Simulation summary

tetragonal TiNi2Al5 (space group I4/mmm, no. 139) was studied in r2SCAN, where its volume equals 13.7 Å3/atom.
Within r2SCAN, Sc4NiCu (space group F-43m) is found to have a volume of 19.0 Å3/atom.
Within r2SCAN, trigonal CoCu3Ga6 (space group P3m1, no. 156) is found to have a volume of 14.3 Å3/atom.
Ti6RhSn2 (space group P-62m) was studied in r2SCAN, where its volume equals 17.9 Å3/atom.
Within r2SCAN, tetragonal CaRuIrSi2 (space group I-4m2, no. 119) is found to have a volume of 16.8 Å3/atom.
Y3Pd3In2Sn (space group Amm2) was studied in r2SCAN, where its volume equals 21.7 Å3/atom.
In the lab, PdF4 (Fdd2) shows a volume of 12.57 Å³/atom (diffraction). Within r2SCAN, orthorhombic palladium(IV) fluoride (space group Fdd2, no. 43) is found to have a volume of 12.5 Å3/atom.
Within r²SCAN+rVV10, monoclinic C8H7KS2 (space group P21/c, no. 14) is found to have a volume of 12.5 Å3/atom.
Within r2SCAN, tetragonal Pd6InAs (space group P4/mmm, no. 123) is found to have a volume of 15.5 Å3/atom.
Within r²SCAN+U, triclinic BaCaCo2Fe2O7 (space group P1, no. 1) is found to have a volume of 13.9 Å3/atom.
Within r2SCAN, hexagonal ErAgSi (space group P-62m, no. 189) is found to have a volume of 19.4 Å3/atom.
cubic CoRhAl2 (space group Fm-3m, no. 225) was studied in r2SCAN, where its volume equals 12.5 Å3/atom.